Q: What does SevenNet-l3i5 (machine-learned potential) give for ZnS (P3m1) (+0.8% biaxial strain in the (0001) plane)?
A: The strain energy per atom is 1.101 meV/atom and the average in-plane normal stress (+ tensile, − compressive) is 1.074 GPa.

Task: estimate the DFT (r2SCAN) result for chalcopyrite CuGaS2 (I-42d).
Answer: V/N 18.6 Å3/atom
Experimentally, it has a volume of 18.72 Å³/atom (diffraction).

Q: What does PET-MAD-S 1.6+D3(BJ) (machine-learned potential) give for rhombohedral BBe2F2FrO3 (R32) (-2% biaxial strain in the (0001) plane)?
A: The strain energy per atom is 7.934 meV/atom and the average in-plane normal stress (+ tensile, − compressive) is -4.603 GPa.

Task: estimate the DFT-PBEsol result for tetragonal Al4Ni5Sc (P4/mmm) (remark: without LO-TO splitting).
Answer: highest Γ-point phonon frequency 369 cm-1

Q: What does optB86b-vdW give for orthorhombic Fe3NbRu3Ta2Ti3 (Cmm2) (remark: doubtful: it includes the strain energy of another functional's geometry)?
A: The ΔEf is -0.42 eV/atom.

Task: estimate the DFT-PBEsol result for triclinic AgInSe5Zn3 (P1) (remark: without LO-TO splitting).
Answer: highest Γ-point phonon frequency 232 cm-1

Q: What does DFT-PBEsol give for monoclinic AlAs6Ga3In3Sb (Cm)?
A: The calculated energy band gap is 0.00 eV.

Q: What does DFT-PBEsol give for trigonal Br6HgInK (P312) (remark: without LO-TO splitting)?
A: The highest Γ-point phonon frequency is 180 cm-1.

Task: estimate the DFT (r2SCAN) result for TiPtCuAl (F-43m).
Answer: density of states within about 0.2 eV of the Fermi energy 0.365 states/eV per atom, average Fermi velocity 2.746 10⁵ m/s, Drude ħω_p (rms average over x, y and z) 1.883 eV and ρ × λ (directional average) 33.80 10⁻¹⁶ Ω m²

Q: What does DFT-PBEsol give for rhombohedral Ag2Br6CaPb (R3)?
A: The ΔEf is -1.10 eV/atom.

Task: estimate the MS-B86bl result for rhombohedral CsSScSe (R3m).
Answer: calculated energy band gap 1.94 eV

Q: What does DFT (r2SCAN) give for tetragonal Ca5OSb2Te (P4/mmm)?
A: The calculated direct band gap is 1.254 eV.

Task: estimate the MS-PBEl result for ScZrN (P-6m2).
Answer: ΔEf -1.20 eV/atom

Task: estimate the DFT-PBEsol result for TiVC (Cm) (remark: without LO-TO splitting).
Answer: highest Γ-point phonon frequency 697 cm-1

Q: What does r2SCAN+D3(BJ) give for triclinic C5H3ClN2O2 (P1) (at 2 GPa)?
A: The maximum first-shell H–neighbour separation r_max is 1.082 Å and the relative volume change is -9.843 %.

Task: estimate the MACE-MPA-0+D3(BJ) (machine-learned potential) result for tetragonal GeTe4Zn2 (I-42m) (+0.75% uniaxial strain along [100]).
Answer: strain energy per atom 0.096 meV/atom and σ_uniaxial (tensile > 0) 0.132 GPa

Task: estimate the CHGNet 0.3.0 (machine-learned potential) result for tetragonal AlNi2 (I4/mcm) (at 8 GPa) (remark: without LO-TO splitting).
Answer: highest Γ-point phonon frequency 606 cm-1

Task: estimate the DFT (r2SCAN) result for In2Ga2P3Sb (R3m).
Answer: V/N 25.1 Å3/atom

Q: What does GAM give for monoclinic Pt2S3Se3Ti (Cm) (-0.75% biaxial strain in the (001) plane)?
A: The calculated energy band gap is 0.47 eV.

Q: What does r2SCAN+D3(BJ) give for monoclinic BiSbSe2Te (P21/m) (at 1 GPa)?
A: The V/N is 29.2 Å3/atom.

Q: What does HISS give for tetragonal Ga3Ru2 (I4/mmm) (+1.5% uniaxial strain along [100], other dimensions held)?
A: The calculated energy band gap is 0.00 eV.

Q: What does HSE06+D3 give for monoclinic HfS6Se2TiZr2 (Cm) (remark: doubtful: the cell and its end members may not have kept one structure)?
A: The enthalpy of mixing ΔH_mix from the Pm end members HfZrS3Se and TiZrS3Se is 4.247 meV/atom.

Q: What does hybrid DFT (HSE06) give for hexagonal Se2SnTa (P-6m2) (-0.75% uniaxial strain along [1-100])?
A: The V/N is 23.2 Å3/atom.

Task: estimate the hybrid DFT (HSE06) result for tetragonal AuCo4Ni (P4/mmm).
Answer: magnetic moment per atom 1.46 Bohr magnetons per atom

Q: What does r2SCAN+SOC give for tetragonal AgRuScY (P4mm)?
A: The V/N is 19.9 Å3/atom.

Q: What does PET-MAD-S 1.6 (machine-learned potential) give for BaMgPd2Zn (I-4m2)?
A: The ΔEf is -0.59 eV/atom.

Q: What does rMGGAC give for orthorhombic GeSi5 (Imm2) (+2% uniaxial strain along [001])?
A: The calculated energy band gap is 0.94 eV.

Task: estimate the DFT-PBEsol result for orthorhombic AlPtZn2 (Pmmn).
Answer: ΔEf -0.48 eV/atom

Q: What does hybrid DFT (HSE06) give for orthorhombic CuLaTe2 (Pmma)?
A: The calculated energy band gap is 0.42 eV.

Q: What does DFT (LDA) give for tetragonal AgCuTa (P4/nmm)?
A: The V/N is 14.9 Å3/atom.

Task: estimate the DFT (r2SCAN) result for hexagonal Zn2Zr (P-62m) (remark: doubtful: the average over energy may be far from the value at the Fermi level itself, and can even change the other way).
Answer: density of states within about 0.2 eV of the Fermi energy 0.314 states/eV per atom

Q: What does DFT (r2SCAN) give for tetragonal AsIn4PSb2 (P-42m)?
A: The ΔEf is -0.27 eV/atom.